Computed values

When HfN6 [No. 176] is calculated with r²SCAN, the width of the transparency window above the lowest plasmon is 0.10 eV, the width of the hyperbolic energy window is 0.00 eV, the C* value in CIELAB colour space is 12, the CIELAB lightness is 67, the a* (CIE 1976 L*a*b*) is 11 and the CIELAB b* is -5.
When Zn2RbAsTe [No. 156] is calculated with HSE06, the computed electronic band gap is 1.30 eV.
When NbKBr6 [No. 8] is calculated with r²SCAN+rVV10, the magnetization M is 0.00 μB per atom.
When HfSn [P213] is calculated with PBEsol, the volume per atom is 21.9 Å3/atom. Experimentally, it has a volume of 21.88 Å³/atom (diffraction).
When antiperovskite InLa3N is calculated with isotropic Eliashberg theory in PBEsol, the superconducting Tc within the isotropic approximation to Eliashberg theory is 0.1 K.
We ran PBE on strontium disilicide [No. 191] (wavelength: 800, thickness: 10) and found that its smallest principal value of ħω_p is 3.40 eV, its reflectance (800 nm) is 74 %, its LSPR quality factor −ε′/ε″ (λ = 800 nm) is 1.66, its CIELAB lightness is 74, its a* (CIE 1976 L*a*b*) is 15 and its CIELAB b* is 11.
When CdLi2F4 [No. 12] is calculated with rev-vdW-DF2, the volumetric mass density is 3.58 g/cc and the ΔE vs. competing phases is 44 meV/atom.
We ran anisotropic Eliashberg theory in PBEsol on L12 Au3Pd and found that its Tc (aniso. Eliashberg) is 0.0 K.
When Y2Yb2Sb3 [No. 199] is calculated with a learned potential, at 300 K with vibrations, on a structure that the potential relaxed and DFT didn't, the volume at 300 K from a machine-learned potential including vibrational effects is 28.35 Å3/atom.
When Pd3HgPbS2 [R-3m] is calculated with PBEsol, the volumetric mass density is 9.63 g/cc and the N(EF) is 0.29 per eV per atom.
When IrCaKH6 [No. 216] is calculated with HSE06, the computed electronic band gap is 4.56 eV.
We ran r²SCAN+rVV10 on Th2Sb2AsS [No. 99] and found that its volume per atom is 25.7 Å3/atom.